Crystal & Symmetry & System & Theory & Remark & Result & measured \\
\hline
ordered In$_{0.5}$Al$_{0.5}$Sb & #156 & - & PET-OMat-S (machine-learned potential) & - & V/N 33.3 Å³/atom & - \\
Y$_{5}$AlP$_{6}$ & #187 & - & PET-MAD-S 1.6+D3(BJ) (machine-learned potential) & - & V/N 26.5 Å³/atom & - \\
CaPb$_{9}$Co$_{2}$ & #191 & - & PET-OMat-S (machine-learned potential) & - & frequency of the lowest Γ-point optical mode (negative values denote imaginary frequencies) -38.04 1/cm & - \\
RuCuGa$_{4}$ & #47 & - & DFT-PBE & - & computed energy gap 0.00 eV & - \\
Ir2ZnB2 & I4/mmm & (001)-plane biaxial strain: -3.6% & revPBE & without LO-TO splitting & highest Γ-point phonon frequency 731 1/cm & - \\
CoZnO$_{2}$ & #156 & magnetic ordering: ferromagnetic & DFT-PBEsol & doubtful & DOS near E$_{F}$ (about ±0.4 eV) 0.505 states/eV per atom; spin polarization P close to the Fermi level -83.38 % & - \\
In$_{4}$NSb$_{3}$ & #115 & - & DFT (LDA) & - & V/N 28.0 Å³/atom & - \\
ZnSnN2 & P-6m2 & - & PBE+D3(BJ) & - & density 5.922 g cm⁻³; ⟨d$_{NN}$⟩ 1.993 Å; lattice constant a 3.452 Å; unit-cell parameter c 5.764 Å; average nearest-neighbor distance at the 3-coordinate Sn site 1.993 Å & - \\
RuPt & #123 & -0.8% biaxial strain parallel to (001) & rSCAN & - & DOS near E$_{F}$ (about ±0.2 eV) 1.303 states/eV per atom; mean carrier speed at the Fermi energy 4.992 10⁵ m/s & - \\
Co$_{2}$AgCu$_{2}$ & #166 & - & PW91 & doubtful: it includes the strain energy of another functional's geometry & formation energy from the elements 0.18 eV per atom & - \\
rock-salt TiC & Fm-3m & - & DFT-PBEsol & - & DOS near E$_{F}$ (about ±0.2 eV) 0.153 states/eV per atom; mean carrier speed at the Fermi energy 5.610 10⁵ m/s & - \\
WVO$_{4}$ & #65 & - & PET-OMat-S (machine-learned potential) & doubtful: it relaxed to a cell whose proportions differ from the given one's by over 8% & G$_{Hill}$ 81.42 GPa; Hill Young's modulus E$_{H}$ 216.4 GPa; Poisson's ratio (Hill) 0.329; polycrystalline P-wave velocity 6.654 km s⁻¹; aggregate shear-wave velocity V$_{S}$ 3.361 km s⁻¹; Θ$_{D}$ (elastic) 497.4 K & - \\
B2AlP2As & P3m1 & -1.2% uniaxial strain along [0001] & TPSS & - & computed minimum vertical band gap 1.605 eV & - \\
Y2TiSiO7 & Cm & - & DFT-PBE & - & average electron effective mass 2.81 m0 & - \\
In$_{2}$GaAsSb$_{2}$ & #44 & +2.25% [010] uniaxial strain & DFT-PBE & - & strain energy 3.085 meV per atom; axial stress under uniaxial loading (tensile positive) 1.391 GPa & - \\
rock-salt InSe & Fm-3m & - & PBEsol+SOC & - & DOS near E$_{F}$ (about ±0.2 eV) 0.519 states/eV per atom; mean carrier speed at the Fermi energy 8.162 10⁵ m/s & - \\
Hf$_{3}$Se$_{5}$Te & - & nanosheet, uniaxial ε = -0.8% along the shortest lattice translation & DFT-PBE & - & strain energy 0.565 meV per atom; uniaxial stress (tension positive) -0.511 N/m & - \\
Cd$_{2}$ZnSTe$_{2}$ & #156 & - & DFT-PBE & - & incompressibility 40 GPa & - \\
Ga$_{6}$P$_{5}$As & #115 & ε = +1% along [100], all other strain components zero & HSE06@PBE & - & computed energy gap 2.07 eV & - \\
Ba4SrZr5O15 & Cmmm & +2.25% biaxial strain in the (001) plane & DFT-PBE & - & average electron effective mass 0.53 m0 & - \\
TaNb$_{2}$C$_{3}$ & #187 & at the lattice parameters of TaNb$_{2}$N$_{3}$ & PET-OMat-S (machine-learned potential) & - & G$_{Hill}$ 120.4 GPa; Hill Young's modulus E$_{H}$ 323.3 GPa; elastic modulus C$_{11}$ 513.6 GPa; elastic modulus C$_{12}$ 258.5 GPa; elastic modulus C$_{13}$ 211.5 GPa; elastic modulus C$_{33}$ 691.5 GPa & - \\
Ba$_{3}$ZrOsO$_{7}$ & #107 & - & SevenNet-0 (machine-learned potential) & - & incompressibility 109 GPa & - \\
Mg$_{3}$SSe$_{2}$ & #119 & - & DFT-PBEsol & - & incompressibility 51 GPa & - \\
Li$_{2}$Pd$_{4}$BiAsO$_{8}$ & #99 & - & DFT-r2SCAN & doubtful: it includes the strain energy of another functional's geometry & formation energy from the elements -1.16 eV per atom & - \\
Al$_{2}$SiGeO$_{7}$ & #8 & - & DFT-r2SCAN & - & average nearest-neighbor distance at the 6-coordinate Al site 2.048 Å & - \\
Sn$_{4}$Ge$_{3}$ & #12 & - & DFT (LDA) & - & computed energy gap 0.00 eV & - \\
purple plague (AuAl$_{2}$) & #225 & -0.5% [111] uniaxial strain & PET-OMAD-S (machine-learned potential) & - & V/N 18.0 Å³/atom & unstrained AuAl2 (Fm-3m): volume 18.00 Å³/atom (diffraction) \\
ordered Mo$_{0.5}$W$_{0.5}$ & #156 & - & DFT-r2SCAN & - & V/N 16.3 Å³/atom & - \\
In3NAs2 & I-4m2 & - & PBE+D3(BJ) & - & elastic modulus C$_{44}$ 32.20 GPa; Poisson's ratio (Hill) 0.328; theoretical Vickers hardness (H$_{v}$, empirical model) 4.016 GPa; polycrystalline P-wave velocity 4.197 km s⁻¹; aggregate shear-wave velocity V$_{S}$ 2.125 km s⁻¹; Θ$_{D}$ (elastic) 246.3 K & - \\
Ga2Al5As7 & C2 & - & GFN1-xTB (tight binding) & - & V/N 22.3 Å³/atom & - \\
AgGaSSe & #38 & - & PBE+D3(BJ) & without LO-TO splitting & highest Γ-point phonon frequency 292 1/cm & - \\
TiSiC$_{2}$ & #156 & (0001) biaxial strain, ε$_{∥}$ = +2%, ε$_{⊥}$ = 0 & MACE-MPA-0 (machine-learned potential) & - & strain energy 12.26 meV per atom; ⟨σ$_{∥}$⟩ (tension positive) 7.896 GPa & - \\